DFT results

Crystal; Symmetry; Case; Functional; Remark; Result; measured
Rb2CaCdF6; Fm-3m; In substituting for Cd, 1 in 4; r²SCAN; -; "a-axis length 8.898 Å; mean dopant-site bond length (CN = 6) 2.250 Å; atomic volume change ΔΩ/Ω_0 1.195 %"; -
monoclinic Y₅S₇; C2/m; P-for-S substitution (P_S) (site 2 of 4), 1 out of 21; r²SCAN; -; "a-axis length 12.82 Å; unit-cell edge length b 3.826 Å; unit-cell parameter c 11.65 Å; mean dopant-site bond length (CN = 4) 2.679 Å; atomic volume change ΔΩ/Ω_0 0.619 %"; -
tetragonal KLi₂VO₄; I-42m; -; HSE; -; "a-axis length 5.306 Å; density ρ 2.766 g/cc; mean NN distance 1.913 Å; mean nearest-neighbour (NN) distance of lithium for a coordination number of 4 2.092 Å"; -
triclinic Ti₅Co₂; P-1; Sc-for-Ti substitution (Sc_Ti) (12-fold site), 1 out of 20; r²SCAN; -; "a-axis length 5.705 Å; unit-cell edge length b 5.596 Å; unit-cell parameter c 7.323 Å; mean dopant-site bond length (CN = 12) 2.810 Å; atomic volume change ΔΩ/Ω_0 -0.157 %"; -
tetragonal LaPtIn₃; I4mm; Sn-for-In substitution (Sn_In) (9-fold site), 1 out of 15; r²SCAN; doubtful: the k-mesh, or the interpolation on it, may be too coarse; "a-axis length 4.579 Å; unit-cell parameter c 11.89 Å"; -
AlB2-type manganese diboride; -; In-for-Mn substitution (In_Mn), 1 out of 8; r²SCAN; -; "a-axis length 3.033 Å; unit-cell parameter c 3.231 Å; mean dopant-site bond length (CN = 12) 2.448 Å; atomic volume change ΔΩ/Ω_0 8.530 %"; -
NbRh3; Pm-3m; -; GGA-PBEsol; -; a-axis length 3.845 Å; a = 3.865 Å (diffraction)
hexagonal TbIr₃B₂; P6/mmm; C-for-B substitution (C_B), 1 out of 12; GGA-PBEsol; -; "a-axis length 5.400 Å; unit-cell parameter c 3.122 Å; mean dopant-site bond length (CN = 6) 2.153 Å; atomic volume change ΔΩ/Ω_0 -0.174 %"; -